When CrBiO₄ [P2/c] is calculated with r2SCAN+U+rVV10, the calculated band gap is 0.00 eV.
When α-AlH₃ is calculated with r2SCAN, the calculated band gap is 3.01 eV. As measured, it has an optical gap of 3.72 eV (powder, UV-vis diffuse reflectance absorption edge).
We ran r2SCAN on Bi₂SrB₄O₁₀ [P1̄] and found that its calculated band gap is 4.19 eV.
When NaYB₄H₁₆ [C222₁] is calculated with r2SCAN, the calculated band gap is 6.40 eV.
We ran r2SCAN+U on Ca2Mn(PO4)2·2H2O [P-1] and found that its calculated band gap is 4.74 eV.
When CoSrF₅ [C2/c] is calculated with r2SCAN+U, the calculated band gap is 2.69 eV.
We ran r2SCAN on LaBa₂O₃ [Immm] and found that its calculated band gap is 0.00 eV.
We ran r2SCAN on ScCuSrS₃ [Cmcm] and found that its calculated band gap is 1.16 eV. In the lab, ScCuSrS3 (Cmcm) shows a band gap of 2.24 eV (powder, diffuse reflectance).
When BiCuSe2 [Pnma] is calculated with r2SCAN+rVV10, the calculated band gap is 0.52 eV.
We ran r2SCAN+U on Ni₄ZnO₅ [Immm] and found that its calculated band gap is 2.81 eV.
We ran r2SCAN on In₂Pd₃Ca [P6₃/mmc] and found that its calculated band gap is 0.00 eV.
When ZrCaN₂ [R3̄m] is calculated with r2SCAN, the calculated band gap is 0.83 eV.